Task: estimate the HSE06 hybrid DFT result for CuInGeSiAs4 (I-4).
Answer: theoretical VBM–CBM gap 0.94 eV

Q: What does HSE06 hybrid DFT give for Ba2PdTiO6 (P3m1)?
A: The theoretical VBM–CBM gap is 3.80 eV.

Task: estimate the HSE06 hybrid DFT result for SbB3O6 (C2).
Answer: theoretical VBM–CBM gap 5.41 eV

Q: What does HSE06 hybrid DFT give for HgZnI4 (I-4)?
A: The theoretical VBM–CBM gap is 2.67 eV.

Task: estimate the r2SCAN meta-GGA result for Mo2O5 (Cmmm).
Answer: theoretical VBM–CBM gap 0.00 eV

Task: estimate the DD-r2SCANH with spin-orbit coupling result for RaBaSn2O6 (Fm-3m).
Answer: theoretical VBM–CBM gap 3.23 eV

Q: What does GW (G0W0 from HSE06) give for LuBeAlC2 (P3m1) (start: HSE06)?
A: The theoretical VBM–CBM gap is 1.34 eV.

Q: What does r2SCAN meta-GGA give for YThP2 (R-3m)?
A: The theoretical VBM–CBM gap is 0.00 eV.

Q: What does HSE06 hybrid DFT give for monoclinic HfO2 (P21/c)?
A: The theoretical VBM–CBM gap is 5.71 eV.
Measurements on it find a band gap of 5.9 eV.

Task: estimate the HSE06 hybrid DFT result for AgAlSnSe4 (I-4).
Answer: theoretical VBM–CBM gap 2.04 eV
Experiment gives AgAlSnSe4 (tetragonal) a band gap of 1.85 eV.

Task: estimate the HSE06 hybrid DFT result for CsSnI3 (Pmmm).
Answer: theoretical VBM–CBM gap 1.74 eV

Q: What does HSE06 hybrid DFT give for RbTe4 (P21/c)?
A: The theoretical VBM–CBM gap is 0.48 eV.

Q: What does HSE06 hybrid DFT give for Li2AuI3 (P-42m)?
A: The theoretical VBM–CBM gap is 3.01 eV.

Task: estimate the an optimally tuned hybrid with spin-orbit coupling result for chalcopyrite CdGeP2 (I-42d).
Answer: theoretical VBM–CBM gap 1.57 eV
Experiment gives it a band gap of 1.8 eV (0 K).

Q: What does HSE06 hybrid DFT give for Sc(SO4)Cl (P4/nmm)?
A: The theoretical VBM–CBM gap is 5.88 eV.

Q: What does r2SCAN+rVV10 give for Sn3OS2 (Cmcm)?
A: The theoretical VBM–CBM gap is 0.61 eV.